First-principles data

hybrid DFT (HSE06) gives RbIn2BrCl2 [Immm] a calculated smallest direct gap of 3.02 eV.

r2SCAN+D4 predicts that monoclinic NbOCl2 [C2, monoclinic] has a calculated Kane energy EP of the lowest direct interband transition of 0.00 eV.

r2SCAN+rVV10 predicts that BiSbIBr [C2/m] has an average electron effective mass of 0.26 m0.

r2SCAN+D4 predicts that monoclinic CdN2H6Cl2 [C2/m, monoclinic] has a volume of 12.0 Å^3/atom.

r2SCAN, harmonic predicts that rhombohedral perovskite CuLaO3 has an upper-to-lower edge frequency ratio of the lowest phonon band gap (r2SCAN, 1 if no gap) of 1, an upper limit of the r2SCAN phonon spectrum of 608 cm⁻¹ and a r2SCAN wavenumber of the lowest Γ-point optical phonon (negative when imaginary) of 59 cm⁻¹.

DFT (r2SCAN) gives monoclinic Co2GeO6 [C2/m, monoclinic] a net magnetic moment μ of 0.00 μ_B/atom.

DFT (r2SCAN) predicts that tetragonal Ni2CaB2N [I4/mmm, tetragonal] has a bulk resistivity at room temperature of 26.3 μΩ cm.

a calculation of effective masses (r2SCAN on HSE06's structure, without spin-orbit coupling) predicts that trigonal ZnMg2P2 [P3m1, trigonal] has a ⟨mh*⟩ of 0.45 m0, an electron effective mass for density of states calculations of 1.00 m0, a minimum directional electron effective mass of 0.27 m0, an electron effective mass in the heaviest direction of 0.30 m0, a splitting between the lowest and next conduction bands at the conduction band minimum of 1.22 eV and a hole density-of-states effective mass of 0.75 m0.

r2SCAN+rVV10 gives rhombohedral perovskite CsGeI3 a hydrostatic piezoelectric charge coefficient of 33.4 pC/N, a minimum principal converse piezoelectric coefficient d with the field along the polar axis of 1.0 pC/N, a highest piezoelectric charge constant in shear of 54.8 pC/N and a k²_max (thickness-shear mode) of 14.5 %.

r2SCAN+rVV10 predicts that tetragonal CdRb2Cl2F2 [I4/mmm, tetragonal] has a static εr of 5.8.

DFT (r2SCAN) gives tetragonal Ga3PtLa [I4mm, tetragonal] a volume of 20.1 Å^3/atom.

DFT (r2SCAN) gives monoclinic Ca2C3 [C2/m, monoclinic] a calculated density of 2.65 g/cm³, an E_hull (compound itself excluded from the hull) of -147 meV per atom and a cohesive energy per atom of 5.68 eV per atom.

an independent-particle absorption spectrum (r2SCAN, shifted to HSE06's gap) gives KNa2Au3H9 [I4/mmm] (remark: by direct transitions alone, 0.07 eV above the indirect gap) an absorption onset (α = 1 μm⁻¹) of 1.23 eV.

As measured, ZnCl2 (P21/c) has a volume of 25.10 Å³/atom (diffraction). r2SCAN+rVV10 predicts that rhombohedral ZnCl2 [R3, rhombohedral] has a volume of 27.6 Å^3/atom.

DFT (r2SCAN) gives rhombohedral AlLaH6 [R-3m, rhombohedral] a volume of 9.7 Å^3/atom.

DFT (r2SCAN) predicts that tetragonal ZrPbLi2F8 [I-4, tetragonal] has a lattice thermal conductivity anisotropy ratio κ_max/κ_min at 300 K (BTE, r2SCAN) of 1.03, a lattice thermal conductivity along the least conductive direction at 300 K (BTE, r2SCAN) of 1.31 W/(m K), a mean fractional phonon linewidth ⟨Γ/ω⟩ at T = 300 K from r²SCAN of 5.1 %, a phonon thermal conductivity κph in the direction where it is highest, from the Boltzmann equation with r2SCAN at 300 K of 1.36 W/(m K), a MFP below which phonons contribute 50% of κ_lat at 300 K (r²SCAN, BTE) of 6.1 nm and an average LTC at 300 K excluding isotope scattering, from r2SCAN Boltzmann transport calculations of 1.35 W/(m K).

r2SCAN+rVV10 gives orthorhombic VSnNaO4 [Cmcm, orthorhombic] a volume of 14.8 Å^3/atom.

DFT (r2SCAN) gives BeZnSi [F-43m] a net magnetic moment μ of 0.00 μ_B/atom.

hybrid DFT (HSE06) predicts that orthorhombic SnHfO4 [P21212, orthorhombic] has an enthalpy of formation of -2.62 eV per atom.

hybrid DFT (HSE06) predicts that hexagonal Na2S [P-62m, hexagonal] has a calculated smallest direct gap of 2.98 eV.

DFT (r2SCAN) predicts that cubic InAuLi2 [F-43m, cubic] has a ρ(300 K) for 8 nm × 8 nm wire from r2SCAN of 21.2 μΩ cm.

DFT (r2SCAN) predicts that rhombohedral Ti3LiN4 [R-3m, rhombohedral] has a shear modulus μ of 130 GPa and a Young's modulus of 318 GPa.

anisotropic Eliashberg theory in PBEsol gives ZrBeB [Immm] a superconducting transition temperature from anisotropic Eliashberg theory of 0.6 K.

r2SCAN+rVV10 gives elpasolite ScNaRb2F6 (remark: without LO-TO splitting) a top zone-centre optical mode of 525 cm⁻¹.